formula, space group, system, experiment, functional, remark, work function [eV]
tetragonal Al2Co2Ti, I4mm, "(110) facet, 4.0 Å thick", -, revPBE, -, 4.03
monoclinic PtTiSe2Te2, Pm, "atomically thin sheet, N = 2 layers", -, rev-vdW-DF2, doubtful, 4.54
NbWN2Cl2, Cm, "sheet, 1 layer", -, PBE+D3(BJ), doubtful, 4.17
β-cobalt aluminide, -, "(110) facet, 12.1 Å thick", -, r2SCAN, -, 4.91
trigonal platinum ditelluride, P-3m1, "(10-10) facet, 14.0 Å thick", "PtTe2 (1T, P-3m1): work function = 4.65 eV (single crystal, (001) face, ultraviolet photoelectron spectroscopy)", PBE, -, 4.79
Ti2Ag, I4/mmm, "(001) surface, 11.8 Å film", -, r2SCAN, -, 3.93
Ta, -, "(110) film, about 9 Å thick, with Mo for the outermost Ta", -, PBE, -, 4.35
β-tin-type indium antimonide, -, "(100) facet, 8.7 Å thick", "InSb (F-43m): work function = 4.77 eV (300 K, photoelectric emission)", PBEsol, -, 4.37
RuNbO4, Cmmm, "(100) surface, 9.7 Å film", -, PBE, -, 4.88
trigonal MoTiN2, P-3m1, "(10-10) facet, 9.8 Å thick", -, PBEsol, -, 4.28
TiSiGe, C2/m, "(100) surface, 13.7 Å film", -, PBEsol, -, 4.26
orthorhombic platinum digermanide, Pnnm, "(001) facet, 4.4 Å thick", -, PBEsol, -, 4.83
lanthanum dicarbide, -, "(001) surface slab, approximately 13 Å thick", -, r2SCAN, -, 3.86
tetragonal zirconium silicon telluride, P4/nmm, "(100) facet, 20.4 Å thick", -, PBE, -, 4.23
trigonal Bi3Se2S, P-3m1, "(11-20) facet, 4.5 Å thick", -, PBE, -, 3.40
hexagonal NbHfC2, P-6m2, "(11-20) facet, 9.6 Å thick", -, PBEsol, -, 3.75
rhombohedral NbTaC2, R-3m, "(11-20) facet, 7.9 Å thick", -, r2SCAN+SOC, -, 3.85
orthorhombic NiCoGe2, Pmn2_1, "(010) facet, 21.3 Å thick", -, RPBE, -, 4.51
orthorhombic VTiSi4, F222, "(110) facet, 8.1 Å thick", -, LDA, -, 4.38
CuAu, -, "(110) surface slab, around 10 angstroms thick, outermost gold swapped out for titanium", -, PBE, -, 3.97
Tl, Im-3m, "(111) surface, 12.6 Å film", "Tl (β, Im-3m): work function = 3.78 eV (polycrystal, 533 K, photoemission)", PBE, -, 3.62
monoclinic Al3Cu3Ru4, C2/m, "(100) facet, 14.5 Å thick", -, PBEsol, -, 4.08
orthorhombic NiZrSi2, Pmn2_1, "(010) facet, 11.4 Å thick", -, LDA, -, 3.21
Ni2Au, C2/m, "(100) surface, 13.1 Å film", -, LDA, -, 5.32